Simulation summary

Q: What does GGA-PBEsol give for ordered InP$_{0.75}$As$_{0.25}$ in Amm2, no. 38?
A: The unit-cell parameter a is 4.188 Å, the b-axis length is 8.375 Å, the c lattice constant is 11.83 Å, the density is 5.019 g/cc, the average nearest-neighbor distance is 2.552 Å and the mean nearest-neighbour (NN) distance of indium for a coordination number of 4 is 2.564 Å.

Task: estimate the PBE+D3(BJ) result for a neutral copper-on-lithium antisite (Cu$_{\mathrm{Li}}$) in RbLiCu$_{2}$Te$_{2}$ in P$\bar{3}$m1, no. 164 (vs. pure elements, 24 atoms/cell) (remark: doubtful: it includes the strain energy of another functional's geometry).
Answer: formation enthalpy 1.78 eV

Task: estimate the rev-vdW-DF2 result for the (100) surface of PtNiSiGe in P21 (10.8 Å film).
Answer: calculated bandgap 0.00 eV

Task: estimate the GGA-PBE result for a CrMoN$_{2}$(10$\bar{1}$0) slab in P6$_{3}$/mmc, no. 194 (slab thickness = 12.0 Å) (remark: doubtful).
Answer: electronic density of states near the Fermi level (within about 0.2 eV) 0.709 states/eV per atom

Task: estimate the PW91 result for wurtzite MgSe in P63mc.
Answer: formation enthalpy -1.34 eV per atom
When MgSe (phase not stated) is measured, the formation enthalpy is -272.9 kJ/mol.

Task: estimate the r²SCAN+SOC result for a neutral Pd vacancy (next to 6 In and 3 Lu) in LuPdIn in P31m (27-atom cell).
Answer: electronic density of states near the Fermi level (within about 0.4 eV) 0.530 states/eV per atom

Q: What does GGA-PBE give for a CoNiCu(11$\bar{2}$0) slab in P3m1, no. 156 (slab thickness = 5.0 Å)?
A: The surface formation energy is 2.04 J m⁻².

Q: What does GGA-PBEsol give for a TaTiSi$_{2}$(010) slab in Pmc2$_{1}$, no. 26 (slab thickness = 10.0 Å)?
A: The DOS at E$_{F}$ is 0.515 states/eV per atom.

Task: estimate the HSE06@PBE result for a (10$\bar{1}$0) slab of zinc monoxide (ZnO) (slab thickness = 11.4 Å).
Answer: electron affinity 4.84 eV
Experiment gives it an electron affinity of 4.6 eV ((10-10) face).

Task: estimate the GGA-PBE result for Ag substituting for Au (next to 8 Cu and 4 Pd) in PdAu2Cu5 in P4/mmm (1 in 8).
Answer: unit-cell parameter a 3.912 Å, c lattice constant 7.287 Å, average nearest-neighbor distance at the 12-coordinate dopant site 2.718 Å and relative change in volume per atom -0.054 %

Task: estimate the DFT-LDA result for 2H-CuGaO2 in P63/mmc.
Answer: V/N 10.5 A^3/atom
In experiments on CuGaO2 (R-3m), the volume is 11.32 Å³/atom (diffraction).

Task: estimate the GGA-PBE result for an ordered Cd$_{0.2}$Zn$_{0.8}$S(11$\bar{2}$0) slab in R3m, no. 160 (slab thickness = 3.8 Å).
Answer: valence band maximum below the vacuum level 6.02 eV

Q: What does GGA-PBEsol give for a Co$_{2}$ZrSi$_{2}$(100) slab in I4/mmm, no. 139 (slab thickness = 9.3 Å)?
A: The surface formation energy is 2.89 J m⁻².

Q: What does GGA-PBE give for a (010)-oriented slab of ditantalum pentoxide (Ta$_{2}$O$_{5}$) (slab thickness of about 13 Å)?
A: The calculated bandgap is 0.96 eV.

Q: What does GGA-PBEsol give for an In$_{3}$PAsSb(010) slab in Cm, no. 8 (slab thickness = 4.4 Å)?
A: The surface formation energy is 0.44 J m⁻².

Task: estimate the GGA-PBEsol result for the (11-20) surface of CdSiN2 in R3m (9.4 Å film).
Answer: surface formation energy 0.43 J m⁻²

Task: estimate the GGA-PBE result for HfScZr$_{2}$Cu$_{4}$Si$_{8}$ in I4mm, no. 107.
Answer: density 5.917 g/cc, average nearest-neighbor distance 2.548 Å, unit-cell parameter a 5.249 Å, c lattice constant 18.02 Å, mean nearest-neighbour (NN) distance of hafnium for a coordination number of 12 2.858 Å and mean nearest-neighbour (NN) distance of scandium for a coordination number of 12 2.861 Å

Q: What does r²SCAN+rVV10 give for the neutral cobalt self-interstitial (Co$_{\mathrm{i}}$) in CoCuSi$_{4}$ in R$\bar{3}$m, no. 166 (vs. pure elements, 24 atoms/cell)?
A: The formation enthalpy is -0.34 eV.

Task: estimate the MACE-MPA-0 (machine-learned potential) result for niobium on the tantalum site (Nb$_{\mathrm{Ta}}$) in TaWSSe$_{3}$ in P3m1, no. 156 (1 out of 4) (remark: doubtful: it includes the strain energy of another functional's geometry).
Answer: ΔE$_{sub}$ -0.08 eV

Task: estimate the PBE+D3(BJ) result for BiSb$_{3}$Se$_{2}$TeS$_{3}$ in Cm, no. 8 (remark: doubtful: the gap is so narrow that the bands may be inverted).
Answer: directionally averaged hole effective mass (harmonic mean) 0.501 m_0

Q: What does LAK give for Sn3Ge5 in Amm2?
A: The electronic density of states near the Fermi level (within about 0.4 eV) is 0.070 states/eV per atom.

Q: What does GGA-PBEsol give for silver on the palladium site (Ag$_{\mathrm{Pd}}$) in Na$_{2}$PdC$_{2}$ in P$\bar{3}$m1, no. 164 (1 out of 6) (remark: doubtful)?
A: The net μ$_{spin}$ per cell is 0.288 Bohr magnetons and the maximum spin magnetic moment on a single atom is 0.009 Bohr magnetons.

Q: What does GGA-PBE give for the (100) surface of Ga3Al2As3Sb2 in I-4m2 (4.2 Å film)?
A: The valence band maximum below the vacuum level is 5.01 eV.

Task: estimate the GGA-PBEsol result for iron on the nickel site (Fe$_{\mathrm{Ni}}$) in Ni$_{2}$TlS$_{2}$ in I4/mmm, no. 139 (1 out of 10).
Answer: ΔE$_{sub}$ -0.25 eV